Q: What does PBEsol give for tetragonal CrHfN3Ti (space group #107)?
A: The electronic DOS in a window of about ±0.2 eV centered on the Fermi energy is 0.356 states/eV per atom, the near-EF spin polarization is -9.47 % and the largest single-site spin moment (m_max) is 2.216 Bohr magnetons.

Q: What does PBE+D3(BJ) give for trigonal SeSnTe (space group #156) (-0.75% strain applied along the [1-100] axis)?
A: The electronic DOS in a window of about ±0.2 eV centered on the Fermi energy is 0.505 states/eV per atom, the average vF is 6.857 10⁵ m/s, the elastic strain energy is 0.210 meV atom⁻¹ and the uniaxial stress (tension positive) is -0.353 GPa.

Task: estimate the PBE result for rhombohedral NSr2 (space group #166).
Answer: electronic DOS in a window of about ±0.2 eV centered on the Fermi energy 0.316 states/eV per atom and average vF 4.784 10⁵ m/s

Task: estimate the LDA result for hexagonal CrGe3La (space group #194) ((10-10) biaxial strain, ε = +3%).
Answer: electronic DOS in a window of about ±0.2 eV centered on the Fermi energy 0.414 states/eV per atom, near-EF spin polarization -51.56 % and largest single-site spin moment (m_max) 1.380 Bohr magnetons
As measured, unstrained CrGe3La (hexagonal BaNiO3-type, P63/mmc) has an ordered moment of 1.25 μB (for Cr).

Task: estimate the rVV10 result for hexagonal Cu3Pt2 (space group #194).
Answer: electronic DOS in a window of about ±0.2 eV centered on the Fermi energy 1.011 states/eV per atom

Q: What does PBE give for orthorhombic O3VY (space group #74) (+2% strain applied along the [010] axis)?
A: The electronic DOS in a window of about ±0.2 eV centered on the Fermi energy is 0.514 states/eV per atom, the near-EF spin polarization is 99.99 % and the largest single-site spin moment (m_max) is 1.776 Bohr magnetons.
As measured, unstrained O3VY (low-temperature perovskite phase (below 75 K), Pnma) has an ordered moment of 1.72 μB (single crystal, for V, neutron diffraction magnetic refinement).

Task: estimate the PW91 result for orthorhombic Ag2Sr (space group #74) ((001) biaxial strain, ε = +3%).
Answer: electronic DOS in a window of about ±0.2 eV centered on the Fermi energy 0.394 states/eV per atom

Task: estimate the PBE result for monoclinic AlBi2FeO6 (space group #12).
Answer: electronic DOS in a window of about ±0.2 eV centered on the Fermi energy 0.286 states/eV per atom and near-EF spin polarization -59.83 %